Bi8 K2 Se13 (space group P1̄, no. 2) was studied in hybrid DFT (HSE06), where its theoretical widest gap in the density of states around EF equals 1.352 eV and its theoretical highest occupied to lowest unoccupied eigenvalue gap equals 1.352 eV. When Bi8 K2 Se13 (β, P21/m) is measured, the optical gap is 0.54 eV (approximate value, optical). Within DFT (PBEsol), the point defect As_Se (site 1 of 2) in Mg1 Se4 Te2 Zn5 (space group P31m, no. 157) (1 in 12) is found to have a theoretical widest gap in the density of states around EF of 1.285 eV and a theoretical highest occupied to lowest unoccupied eigenvalue gap of 0.000 eV. Within hybrid DFT (HSE06), In4Al4P3As5 (space group Cm) is found to have a theoretical widest gap in the density of states around EF of 1.691 eV and a theoretical highest occupied to lowest unoccupied eigenvalue gap of 1.691 eV. The point defect V_O× in CoCNO₂H₅Cl₂ (space group C2/c, no. 15) (48-atom cell) was studied in r2SCANh (remark: doubtful), where its theoretical widest gap in the density of states around EF equals 2.678 eV and its theoretical highest occupied to lowest unoccupied eigenvalue gap equals 2.678 eV. The point defect Ge_Ga (site 1 of 2) in Ca1 Ga4 O7 (space group C2/c, no. 15) (1 in 8) was studied in hybrid DFT (HSE06), where its theoretical widest gap in the density of states around EF equals 3.988 eV and its theoretical highest occupied to lowest unoccupied eigenvalue gap equals 0.000 eV. The point defect Sn_Ga in Ga1 In1 Te3 (space group P2₁/c, no. 14) (1 in 8) was studied in hybrid DFT (HSE06) (remark: doubtful), where its theoretical widest gap in the density of states around EF equals 0.747 eV. Within DFT (PBEsol), Er substituting for U (site 1 of 3) in U3O8 (space group Cmcm) (1 in 12) (remark: doubtful: the result may have an error that comes from the set-up or the analysis) is found to have a theoretical widest gap in the density of states around EF of 0.374 eV. Experiment gives U3O8 (Amm2) a band gap of 1.89 eV (film, UV-vis spectroscopy). Within DD-r2SCANH, the point defect V_O× (site 4 of 4) in As2 Cu1 Mg2 O8 (space group P1̄, no. 2) (26-atom cell) (remark: doubtful) is found to have a theoretical widest gap in the density of states around EF of 4.978 eV. The point defect Al_In (site 1 of 5) in As1 Ga1 In5 P5 (space group Cm, no. 8) (1 in 15) was studied in DFT (PBEsol), where its theoretical widest gap in the density of states around EF equals 0.574 eV and its theoretical highest occupied to lowest unoccupied eigenvalue gap equals 0.574 eV. A neutral S vacancy (next to 4 Zn) in CdZn2S2Se (space group P63mc) (48-atom cell) was studied in hybrid DFT (HSE06), where its theoretical widest gap in the density of states around EF equals 1.974 eV and its theoretical highest occupied to lowest unoccupied eigenvalue gap equals 1.974 eV. The point defect As_Bi in tristrontium dibismuthide (space group R3̄, no. 148) (1 in 12) was studied in DFT (PBEsol) (remark: doubtful: the k-points may have missed a band edge, or a crossing of bands), where its theoretical widest gap in the density of states around EF equals 0.472 eV. Within HSE12s, the point defect Be_Mg (4-fold site) in magnesium boron nitride (space group P4/mmm, no. 123) (1 in 12) is found to have a theoretical widest gap in the density of states around EF of 1.487 eV and a theoretical highest occupied to lowest unoccupied eigenvalue gap of 1.487 eV.